Computed values

rhombohedral Lu2YAlO6 [R32] by GGA-PBEsol → formation enthalpy -3.35 eV atom⁻¹
ZrO2 [P42/nmc], +3.6% uniaxial strain along [110] by GGA-PBEsol → theoretical minimum direct energy gap 3.756 eV; vs experimental value: ZrO2 (tetragonal, P42/nmc): smallest direct gap 5.87 eV (film, nanostructure, 5 nm layers in Al2O3 nanolaminate, Al2O3 absorption subtracted, optical transmission and reflection)
AsTaSe4, sheet by GGA-PBEsol → mean in-plane stiffness (2D Young's modulus) 50.07 N/m
SnHfSiO6 [P2], at 3 GPa by SevenNet-l3i5 (machine-learned potential) → volume 19.6 Å3/atom
LaH3 [Fm-3m], +0.5% uniaxial strain along [110] by MACE-MPA-0 (machine-learned potential) → lowest zone-center optical phonon frequency (negative if imaginary) 372.9 cm-1
B2 LaMg by MACE-MPA-0 (machine-learned potential) → volume 31.2 Å3/atom; vs experimental value: volume 31.29 Å³/atom (diffraction)
orthorhombic Mo3WS8 [Pmm2] by GFN1-xTB (tight binding) (remark: doubtful: it relaxed to a cell whose proportions differ from the given one's by over 8%) → compression modulus 56 GPa
rhombohedral manganese monotelluride (MnTe) [R-3m] by LDA → maximum local spin moment 4.029 Bohr magnetons; vs experimental value: MnTe (NiAs type, P63/mmc): ordered moment 5 μB (for Mn)
monoclinic NbHfCN [P21/m] by SevenNet-l3i5 (machine-learned potential) → volume 11.7 Å3/atom
orthorhombic dibismuth triselenide (Bi2Se3) [Pnma] by HSEsol → theoretical minimum direct energy gap 1.380 eV; vs experimental value: Bi2Se3 (tetradymite type, R-3m): band gap 0.28 eV
HfSnTe2Se2 [C2] by r²SCAN → volume 36.8 Å3/atom
Co3NiSi8 [Pm-3m], +1% uniaxial strain along [110] by GFN1-xTB (tight binding) → strain energy per atom 0.399 meV/atom, uniaxial normal stress (compression negative) 0.978 GPa
hexagonal Ni3La7 [P63mc], [11-20]–[0001] shear strain: +4.5% by GGA-PBEsol → average nearest-neighbor distance 2.796 Å, shortest La–neighbor distance in the first coordination shell 2.747 Å, first-shell La bond distance (max.) 3.111 Å
orthorhombic Au2Ag [Cmcm] by GGA-PBE → a-axis length 4.173 Å, cell length b 12.37 Å, cell parameter along the c axis 4.158 Å, ρ 15.54 g/cm3, average nearest-neighbor distance 2.923 Å, shortest Ag–neighbor distance in the first coordination shell 2.927 Å
hexagonal Al2ZnGeO6 [P-6m2] by rev-vdW-DF2 → electronic density of states near the Fermi level (within about 0.2 eV) 0.081 states/eV per atom
tetragonal SnGeSeTe [P4mm] by GGA-PBE → lowest zone-center optical phonon frequency (negative if imaginary) 38.00 cm-1